compound  symmetry  system  lab value  theory  remark  result
CsDyCdSe3  #63  -  -  RPBE  -  formation energy -1.33 eV per atom
OsSe2  #205  -  a = 5.945 Å (pyrite type)  vdW-DF2  -  a-axis length 6.229 Å
KBO2  R-3c  -  formation enthalpy -994.96 kJ/mol (298 K)  PET-OMATPES (a learned potential that was trained on r2SCAN), at its own relaxed structure and not DFT's  -  formation energy -2.48 eV per atom
In2BP3O12  #176  -  a = 8.17, c = 7.737 Å (293 K, diffraction)  vdW-DF-cx  -  a-axis length 8.182 Å; lattice constant c 7.814 Å
ReCl3  #166  -  a = 10.27, c = 20.37 Å  rev-vdW-DF2  -  a-axis length 10.231 Å; lattice constant c 20.405 Å
LaFe4Sb12  #204  -  -  RPBE  -  average volume per atom 23.4 Å³ per atom
Tl3VS4  #217  -  band gap 1.76 eV (cubic, photoconductivity)  r2SCANh  -  computed Eg 2.81 eV
alpha-Bi2O3  -  -  a = 5.849, b = 8.166, c = 7.51 Å (monoclinic alpha, P21/c setting, on the paper's own axes)  revPBE  -  a-axis length 5.967 Å; b 8.675 Å; lattice constant c 7.680 Å; unit-cell angle β 112.99 °
FeB-type TiSi  -  -  -  PET-OMATPES (a learned potential that was trained on r2SCAN), at its own relaxed structure and not DFT's  -  average volume per atom 14.8 Å³ per atom
forsterite (Mg2SiO4)  #62  -  -  vdW-DF3-opt2  -  single-crystal elastic constant C33 314 GPa; single-crystal elastic constant C44 78.3 GPa; single-crystal elastic constant C66 66.0 GPa
Sr(NO3)2  #205  -  refractive index 1.567 (at 589.3 nm, 293 K)  DFT (PBE)  of the electrons alone, at long wavelengths  refractive index (RI) 1.58; birefringence δ 0.000
LiYF4  I41/a  -  a = 5.197, c = 10.735 Å  HSE06+D3  -  a-axis length 5.124 Å; lattice constant c 10.678 Å
AlTi4N3  #194  -  highest zone-centre phonon 592 cm⁻¹ (300 K, Raman scattering)  r2SCAN+D3  without LO-TO splitting  highest phonon wavenumber at q = 0 (without LO–TO splitting) 626 1/cm
monoclinic La2Ti2O7  -  -  volume 12.65 Å³/atom (diffraction)  optB86b-vdW  -  average volume per atom 12.7 Å³ per atom
CaZnOS  #186  -  -  PBE0  -  formation energy -2.00 eV per atom
BaZnF4  #36  -  -  AM05  -  G (polycrystalline average) 23.7 GPa; aggregate Young's modulus 62.7 GPa; Poisson coefficient ν in the isotropic approximation 0.323; single-crystal elastic constant C11 128 GPa; single-crystal elastic constant C12 42.7 GPa; single-crystal elastic constant C13 63.5 GPa
tetragonal BiOBr  #129  -  formation enthalpy -297 kJ/mol  r2SCAN+D4  -  formation energy -1.28 eV per atom
Rb2In2(Te4O10)(TeO3)2  #2  -  -  BLYP  -  a-axis length 5.949 Å; b 7.934 Å; lattice constant c 11.528 Å; unit cell angle ∠(b, c) 80.08 °; unit-cell angle β 89.67 °; γ 72.16 °
monoclinic LaVO4  -  -  b = 7.283 Å (powder XRD at ambient pressure, on the paper's own axes)  r2SCAN+rVV10  -  a-axis length 6.701 Å; b 7.259 Å; lattice constant c 8.369 Å; unit-cell angle β 125.87 °
iseite (Mn2Mo3O8)  -  -  -  DFT (PBE)  -  formation energy -1.79 eV per atom
KB6  #221  -  -  r2SCAN0  -  formation energy -0.02 eV per atom
beta-NaFeO2-type ZnGeN2  -  r2SCAN-optimized structure  band gap 3.3 eV (approximate value)  G₀W₀@PBE  -  computed Eg 3.25 eV
CsCl-type TlI  Pm-3m  -  a = 4.2 Å (CsCl type, 298 K)  HSE06+D3  -  a-axis length 4.139 Å
Mn2ZnAs2  #164  -  -  MS2  -  computed Eg 0.28 eV
columbite-type CaNb2O6  -  -  -  B3LYP  -  computed Eg 5.67 eV
LaCuOTe  #129  -  -  LAK  -  formation energy -2.05 eV per atom
rocksalt CoO  #225  -  formation enthalpy -237.9 kJ/mol  r2SCAN+U  -  formation energy -1.23 eV per atom
Ir2S3  #60  -  -  RPBE  -  a-axis length 8.582 Å; b 6.092 Å; lattice constant c 6.227 Å
spinel ZnMn2O4  -  -  formation enthalpy -1.9796 eV/atom (hetaerolite, 298.15 K)  vdW-DF3-opt2  -  formation energy -1.78 eV per atom
Cr3Si  Pm-3n  -  formation enthalpy -30 kcal/mol (298 K)  PET-OMat (a learned potential that was trained on PBE), at its own relaxed structure and not DFT's  -  formation energy -0.34 eV per atom
Bi2Hg3S2Cl8  #12  -  volume 26.40 Å³/atom (293 K, diffraction)  HSEsol  -  average volume per atom 26.4 Å³ per atom
CuV2S4  #227  -  -  r2SCAN0  -  average volume per atom 17.9 Å³ per atom